crystal; symmetry; system; method; remark; result; measured
F12K4MoPt; R-3m, No. 166; -; DFT (PBE); -; "density 3.582 g/cm³; mean distance to the nearest neighbour 2.197 Å; mean distance from the Mo site to its 6 nearest neighbours 1.969 Å"; -
HfO8Si2W; C2/m, No. 12; -; DFT-LDA; doubtful: it includes the strain energy of another functional's geometry; energy of formation -2.90 eV per atom; -
Hf2O6Ti; I4/mmm, No. 139; at 16 GPa; MACE-MPA-0 (machine-learned potential); -; volume 9.8 Å³ per atom; -
Ge2SbScTe5; P3m1, No. 156; -; DFT-LDA; doubtful: the k-points may have missed a band edge, or a crossing of bands; calculated band gap 0.43 eV; -
ordered Ga0.4Al0.6P0.8As0.2; R3m, No. 160; -; PET-MAD-S 1.6 (machine-learned potential); -; lowest optical phonon at the zone centre (negative if imaginary) 56.07 cm⁻¹; -
Hf2K2O5; Pnna, No. 52; -2.25% biaxial strain in the (001) plane; DFT (PBEsol); -; volume 14.5 Å³ per atom; -
AgFeOSe; R3m; -; PET-OMat-S (machine-learned potential); -; "elastic constant C11 24.68 GPa; elastic constant C12 136.1 GPa; elastic constant C13 50.76 GPa; elastic constant C33 101.0 GPa; elastic constant C44 -111.7 GPa"; -
CaFe4Sb12 skutterudite; -; -; DFT (PBEsol); -; "density of states within about 0.4 eV of the Fermi level 0.531 states/eV per atom; spin polarisation near the Fermi level -54.28 %; largest spin moment on one atom 0.528 μB"; -
BiFeO2S; P4mm; +4.5% uniaxial strain along [110], other dimensions held; DFT (PBE); -; net moment 0.00 μB per atom; -
Au3In3Sb2; Pmm2, No. 25; -; TPSS; doubtful: it includes the strain energy of another functional's geometry; energy of formation 0.00 eV per atom; -
HfSiN2O; Cm; -; SCAN; -; hole mass (harmonic mean over directions) 1.415 m_e; -
β-silver selenide; -; +1.5% biaxial strain in the (001) plane; DFT (r2SCAN); -; volume 20.2 Å³ per atom; unstrained Ag2Se (P212121): volume 19.86 Å³/atom (290 K, diffraction)
CaIPSr; Pmm2, No. 25; -; MACE-MPA-0 (machine-learned potential); -; "shear modulus (Hill average) 6.91 GPa; Young's modulus (Hill average) 19.24 GPa"; -
Li2O (lithium oxide); Fm-3m, No. 225; +1% biaxial strain in the (111) plane; DFT (PBE); -; "energy relative to the unstrained cell 0.858 meV/atom; mean in-plane stress, positive in tension 1.622 GPa"; -
Bi2CaMg2; P-3m1, No. 164; -1.5% uniaxial strain along [0001]; HSE06@PBE; -; calculated smallest direct gap 1.081 eV; -
α-molybdenum monoboride; -; +1% biaxial strain in the (100) plane; DFT (PBEsol); -; volume 10.3 Å³ per atom; unstrained MoB (I41/amd): volume 10.23 Å³/atom (diffraction)
Ba3ZrTi2O9; Pmm2; +2% uniaxial strain along [001]; DFT (PBEsol); -; "lattice constant a 4.038 Å; lattice constant b 11.97 Å; lattice constant c 4.210 Å; density 6.062 g/cm³; mean distance to the nearest neighbour 2.109 Å; shortest distance from Ti to its first shell of neighbours 1.816 Å"; -
zinc-blende indium phosphide; F-43m, No. 216; +2% biaxial strain in the (001) plane, other dimensions held; PET-OMat-S+D3(BJ) (machine-learned potential); -; "energy relative to the unstrained cell 8.559 meV/atom; mean in-plane stress, positive in tension 2.566 GPa"; -
Ta3CN2; C2/m; -; DFT (r2SCAN); -; density of states within about 0.4 eV of the Fermi level 0.341 states/eV per atom; -
Mo2Si8TaW; Pmmm, No. 47; +0.75% biaxial strain in the (100) plane; DFT (r2SCAN); -; "longest distance from Si to its first shell of neighbours 2.687 Å; strain normal to the (100) plane -0.536 %"; -
GeSnSi4N8; P1; -; SevenNet-l3i5 (machine-learned potential); -; lowest optical phonon at the zone centre (negative if imaginary) 127.6 cm⁻¹; -
NiCo3Si8; Cmmm; -1.6% biaxial strain in the (010) plane; CHGNet 0.3.0 (machine-learned potential); -; "energy relative to the unstrained cell 1.973 meV/atom; mean in-plane stress, positive in tension -1.697 GPa"; -
ordered PbS0.25Se0.75; Pmm2, No. 25; -; vdW-DF-C09; doubtful; lowest optical phonon at the zone centre (negative if imaginary) 26.21 cm⁻¹; -
CaCN2 (calcium cyanamide); R-3m, No. 166; +2.4% uniaxial strain along [11-20]; SCAN; -; volume 14.5 Å³ per atom; unstrained CaCN2 (R-3m): volume 14.54 Å³/atom (diffraction)